Simulation summary

LDA run on AlB2P3 (Cmcm) finished: volume = 17.2 Å³ per atom
LDA run on 2H-SSeW, at 1 GPa finished: theoretical band gap = 0.80 eV [lab value: SSeW (P3m1): optical gap 1.9 eV (film, 1 layer, 0 K, photoluminescence)]
PBEsol run on tetragonal AlNaTe2 (I4/mcm, tetragonal), -1.5% biaxial strain in the (001) plane finished: theoretical band gap = 1.18 eV
r2SCAN run on monoclinic ordered CdS0.25Se0.5Te0.25 (Pm, monoclinic) finished: lattice constant a = 7.132 Å, lattice constant b = 4.369 Å, lattice constant c = 7.571 Å, density = 5.401 g/cm³, mean distance to the nearest neighbour = 2.625 Å, β of the conventional cell = 90.00 °
PBE run on tetragonal La2O6ScTi (P4/mmm, tetragonal) finished: volume = 13.0 Å³ per atom
LDA run on TaRuN (P4/nmm) finished: density of states within about 0.2 eV of the Fermi level = 0.723 states/eV per atom
PBE+U run on monoclinic F6LiV (P21/c, monoclinic) finished: lattice constant a = 5.355 Å, lattice constant b = 5.428 Å, lattice constant c = 9.317 Å, β of the conventional cell = 125.1 °
rVV10 run on monoclinic Cr3O12W (Pm, monoclinic) finished: mean electron effective mass = 1.82 electron masses
LDA run on monoclinic ordered Ge0.1Si0.9 (Cm, monoclinic), +2% uniaxial strain along [010] finished: theoretical band gap = 0.28 eV
r2SCAN run on monoclinic GaO3Sc (C2/m, monoclinic), on the lattice of LuGaO3 finished: hole mass (harmonic mean over directions) = 1.555 m_e
LDA (VWN) run on L11 PdPt (R-3m, rhombohedral), at 3 GPa finished: density of states within about 0.2 eV of the Fermi level = 1.793 states/eV per atom, mean Fermi velocity = 3.608 10⁵ m/s
PBE run on rhombohedral CGeSi2 (R3m, rhombohedral) (remark: doubtful: it includes the strain energy of another functional's geometry) finished: formation energy = 0.35 eV per atom
PBEsol run on rock-salt CaSe (Fm-3m) finished: volume = 25.4 Å³ per atom
r2SCAN run on V3Pb (P63/mmc), +0.5% biaxial strain in the (0001) plane finished: lattice constant a = 5.759 Å, lattice constant c = 4.512 Å, density = 9.228 g/cm³, mean distance to the nearest neighbour = 2.601 Å, shortest distance from V to its first shell of neighbours = 2.505 Å, longest distance from V to its first shell of neighbours = 3.254 Å
PET-OMat-S (machine-learned potential) run on monoclinic B3BaLiS6 (Cc, monoclinic), +3% biaxial strain in the (001) plane finished: energy relative to the unstrained cell = 5.784 meV/atom, mean in-plane stress, positive in tension = 1.287 GPa
PET-OMat-S (machine-learned potential) run on RuCoAl (I4mm) finished: volume = 12.8 Å³ per atom
GLLB-SC run on Zn2STe (R3m), +1.6% biaxial strain in the (0001) plane, other dimensions held finished: mean electron effective mass = 0.16 electron masses
rev-vdW-DF2 run on hexagonal Mo3NbS6Se6W2 (P-62m, hexagonal), +1.5% uniaxial strain along [0001] finished: mean transverse strain = -0.069 %
LDA (VWN) run on A15 Mo3Pt (Pm-3n, cubic) finished: density of states within about 0.2 eV of the Fermi level = 0.944 states/eV per atom
LDA run on Ba2Cu3O4Cl2 (I4/mmm), +0.75% shear strain between [001] and [100] finished: density of states within about 0.4 eV of the Fermi level = 0.286 states/eV per atom, energy relative to the unstrained cell = 0.054 meV/atom, shear stress = 0.115 GPa
rev-vdW-DF2 run on trigonal HfSSe3Ta (P3m1, trigonal) finished: volume = 22.6 Å³ per atom
PBEsol run on hexagonal SnTi12TlZn2 (P-6m2, hexagonal) finished: density = 6.406 g/cm³, mean distance to the nearest neighbour = 2.849 Å, lattice constant a = 5.728 Å, lattice constant c = 9.380 Å, mean distance from the Zn site to its 12 nearest neighbours = 2.863 Å
vdW-DF-cx run on LiNb2AgO6 (R32) finished: theoretical band gap = 1.35 eV
PBE run on orthorhombic HfN6Ta3W2 (Pmm2, orthorhombic) finished: formation energy = -0.66 eV per atom